## AgNCO (space group Cm)
LDA results
computed band gap: 1.65 eV

## CuPt4Ni3 (space group P4/mmm)
HSE06 results
remark: doubtful
volume: 13.6 Å³ per atom

## h-W2N3, pressurized to 3 GPa
optB88-vdW results
computed band gap: 0.00 eV

## CoB (space group Pnma)
PBEsol results
electronic density of states near the Fermi level (within about 0.2 eV): 0.194 states/eV per atom
isotropic shear modulus μ (Hill approximation): 163.2 GPa
Young's modulus (Voigt–Reuss–Hill average): 420.4 GPa
νH: 0.288
longitudinal wave velocity of the polycrystalline aggregate: 8.435 km/s
transverse sound velocity vt of the polycrystalline aggregate: 4.603 km/s

## CaCdOS (space group P63mc), +1.5% uniaxial strain along [0001], other dimensions held
r²SCAN results
hole effective mass (harmonic mean over directions): 0.563 m0

## Ni2PtFe2Mn (space group P4mm)
r²SCAN results
remark: doubtful
electronic density of states near the Fermi level (within about 0.4 eV): 0.599 states/eV per atom
largest local magnetic moment (spin contribution): 3.715 μB

## SrZnBiSb (space group I4/mmm)
r²SCAN results
bulk modulus B: 40 GPa

## Ru5Ni4 (space group I4/mmm)
SevenNet-l3i5 (machine-learned potential) results
remark: without LO-TO splitting
highest-frequency Γ mode without LO–TO splitting: 273 cm-1

## Mo5Cu2 (space group C2/m)
PBEsol results
lowest optical-branch frequency at the BZ center (negative for an imaginary mode): -89.65 cm-1

## Pt2B (space group Pnnm), at 16 GPa
r²SCAN results
dilatation ΔV/V: -5.537 %

## Ni2CoSi4 (space group R-3m), in the PtNi2Si4 lattice
MACE-MPA-0 (machine-learned potential) results
bulk modulus B: 121 GPa

## SnCa2Ba4GeTe8 (space group C2/m)
r²SCAN results
length of lattice vector a: 16.39 Å
lattice parameter b: 9.436 Å
unit cell dimension c: 9.483 Å
crystallographic density Dx: 5.109 g cm⁻³
mean nearest-neighbour distance: 3.266 Å
β (conventional cell): 125.3 °

## C2H10N2OS3W (space group P21/c)
rSCAN results
computed band gap: 2.87 eV

## CSe2 (space group P-3m1)
r2SCAN+rVV10 results
electronic density of states near the Fermi level (within about 0.2 eV): 0.562 states/eV per atom
mean Fermi speed: 6.303 10⁵ m/s
ΔE relative to R-3c: 753.4 meV per atom

## Ta5Cd2C3 (space group R-3m)
PET-OMAD-S (machine-learned potential) results
volume: 14.3 Å³ per atom

## Sc3Ni2Cu (space group P-3m1)
r2SCAN+rVV10 results
formation energy: -0.41 eV atom⁻¹

## 87R-SiC (space group R3m), +2.4% biaxial strain in the (11-20) plane
HSE06 results
computed smallest direct gap: 3.946 eV
strain energy per atom: 20.82 meV per atom
mean in-plane stress σ∥ (positive = tensile): 13.06 GPa
measured: unstrained SiC (cubic, F-43m): smallest direct gap 6.0 eV (300 K)

## AsTeCl, ultrathin sheet
PBEsol results
mean in-plane stiffness (2D Young's modulus): 43.70 N/m

## AgSbO2 (space group Pma2)
rev-vdW-DF2 results
absorption edge at α = 10 μm⁻¹: 2.278 eV
reflectivity R(λ = 589 nm): 27.43 %
n at 589 nm: 3.169
n at 193 nm: 1.871
Im(ñ) at 193 nm: 1.296

## CoPd2Ni (space group I4/mmm)
PET-OMat-S (machine-learned potential) results
elastic tensor component C44: 108.6 GPa
νH: 0.290
longitudinal wave velocity of the polycrystalline aggregate: 5.021 km/s
transverse sound velocity vt of the polycrystalline aggregate: 2.728 km/s
θD from the mean sound velocity: 383.4 K

## Zn2CuMgSe4 (space group I-42m), [100] axis strained uniaxially by -2%
PET-OMat-S (machine-learned potential) results
volume: 23.6 Å³ per atom

## SiP2O7 (space group P63/m), under biaxial strain of -1% in the (0001) plane
PBEsol results
remark: without LO-TO splitting
highest-frequency Γ mode without LO–TO splitting: 1261 cm-1
measured: unstrained SiP2O7 (cubic, Pa-3): highest zone-centre phonon 1234 cm⁻¹ (polycrystal, Ag mode, Raman spectroscopy)

## IrSbP (space group P21/c)
DD-RSH-CAM results
computed band gap: 1.30 eV

## L12 Pd3La
PBEsol results
volume: 17.9 Å³ per atom
measured: volume 18.89 Å³/atom (diffraction)

## GaBNSb (space group P3m1), at 4.5 GPa
r²SCAN results
computed band gap: 0.00 eV

## GaB3N2P2, ultrathin sheet, uniaxial strain of +2% in the sheet plane, transverse to the shortest primitive vector
HSEsol results
computed smallest direct gap: 3.054 eV

## In6AlSb7 (space group R3)
vdW-DF3-opt1 results
elastic tensor component C44: 17.64 GPa
νH: 0.300
Vickers hardness (empirical model): 3.013 GPa
longitudinal wave velocity of the polycrystalline aggregate: 3.573 km/s
transverse sound velocity vt of the polycrystalline aggregate: 1.911 km/s
θD from the mean sound velocity: 196.1 K

## HgKN3O6 (space group R3)
HSE06+BSE results
lowest direct exciton binding energy: 2.095 eV
excitation energy of the lowest-lying bright excitonic state: 2.673 eV

## Nb8Sn3AuC4 (space group Imm2), at 6 GPa
HSE06 results
volume: 15.0 Å³ per atom

## K3SbO4 (space group P-43n)
LDA results
remark: doubtful
hole effective mass (harmonic mean over directions): 8.001 m0

## Pd6MnNb (space group P4/mmm), pressurized to 10 GPa
AM05 results
magnetization M: 0.57 Bohr magnetons per atom

## LaCaSe2 (space group P4/mmm), (001) in-plane biaxial strain of +1.5%, no out-of-plane cell relaxation
PBEsol+SOC results
electronic density of states near the Fermi level (within about 0.2 eV): 0.365 states/eV per atom
mean Fermi speed: 6.650 10⁵ m/s
strain energy per atom: 6.268 meV per atom
mean in-plane stress σ∥ (positive = tensile): 2.424 GPa